DFT results

Compound; Symmetry; System; Method; Remark; Result; measured
BaSrZn; P4/mmm, no. 123; -; DFT (LDA); -; calculated band gap 0.0 eV; -
Sc2Pd2Zn; C2/m, no. 12; -; HISS; -; calculated band gap 0.0 eV; -
NaK2F3; I4/mmm, no. 139; -; DFT-HSE06; -; calculated band gap 8.0 eV; -
La5ScRh2Zn4; I4mm, no. 107; -; WC; doubtful: it includes the strain energy of another functional's geometry; formation energy -0.3 eV per atom; -
CoB; Pnma, no. 62; sheared by +3% between the [001] and [010] axes; WC; -; calculated band gap 0.0 eV; unstrained CoB (Pnma): band gap 0 eV (a metal, no gap)
ZnTiN2; I-42d, no. 122; sheared by +3.38% between the [001] and [100] axes; SCAN+rVV10; -; calculated smallest direct gap 2.832 eV; -
Sn4SSe3; R-3m, no. 166; lattice parameters set to Pb4SSe3 values; DFT-PBEsol; -; "mean distance to the nearest neighbour 3.015 Å; mean distance from the Sn site to its 6 nearest neighbours 3.026 Å"; -
MgCu2SnSe4; P-42m, no. 111; -; DFT-r2SCAN; without LO-TO splitting; highest zone-center phonon 305 cm⁻¹; -
Cu3Au-type MnNi3; -; ε_[110] = -1%, uniaxial; DFT-r2SCAN; -; "density of states within about 0.2 eV of the Fermi level 0.480 states/eV per atom; mean Fermi velocity 4.670 10⁵ m/s; spin polarisation near the Fermi level -24.02 %; largest spin moment on one atom 3.608 μB; energy relative to the unstrained cell 1.005 meV/atom; uniaxial stress, positive in tension -2.926 GPa"; unstrained MnNi3 (Pm-3m): ordered moment 3.18 μB (for Mn, ordered alloy, average Mn moment)
open-framework Si (Si24); -; -; DFT-HSE06; -; calculated smallest direct gap 1.093 eV; smallest direct gap 1.39 eV (powder, optical absorption edge)
V2CSn MAX phase; -; -; PBEsol+DMFT; -; "largest lasting moment of a d shell in the paramagnet 0.208 μB; largest instantaneous moment of a d shell 1.820 μB; mass enhancement of the quasiparticles 1.262"; -
SrSeS; Cmcm; -; rev-vdW-DF2; -; formation energy -1.4 eV per atom; -
GeSiC; Imm2, no. 44; ε_[100] = +1.5%, uniaxial; DFT-PBEsol; -; calculated band gap 0.0 eV; -
RbY2InS4; P-6m2, no. 187; +2% biaxial strain in (11-20), no Poisson relaxation; CHGNet 0.3.0 (machine-learned potential); -; "energy relative to the unstrained cell 2.271 meV/atom; mean in-plane stress, positive in tension 1.074 GPa"; -
RbAsTe2; R3m; -; GW (G0W0 from r2SCAN); -; calculated smallest direct gap 1.754 eV; -
Ga6AsP2Sb3; C2/m, no. 12; -; PET-OMAD-S (machine-learned potential); without LO-TO splitting; highest zone-center phonon 246 cm⁻¹; -